DFT results

crystal  symmetry  measured  functional  cell volume per atom [Å3/atom]
CaCuScTe2Se  Cmcm  -  r2SCAN  25
monoclinic intermetallic Y$_{5}$Fe  #12  -  r2SCAN  29
Zn2InO2(PO4)  C2/c  -  r2SCAN  12
tetragonal barium silicide (Ba$_{5}$Si$_{3}$)  #130  volume = 36.84 Å³/atom (298 K, diffraction)  r2SCAN  38
orthorhombic lanthanum platinum zinc silicide (LaPtZn$_{2}$Si)  #44  -  r2SCAN  19
triclinic Sr$_{2}$CoCmO$_{6}$  #2  -  r2SCAN+U  14
hexagonal CdTi$_{4}$ON$_{2}$  #187  -  r2SCAN  12
tetragonal lanthanum copper titanium oxide (La$_{2}$CuTi$_{3}$O$_{10}$)  #119  -  r2SCAN  12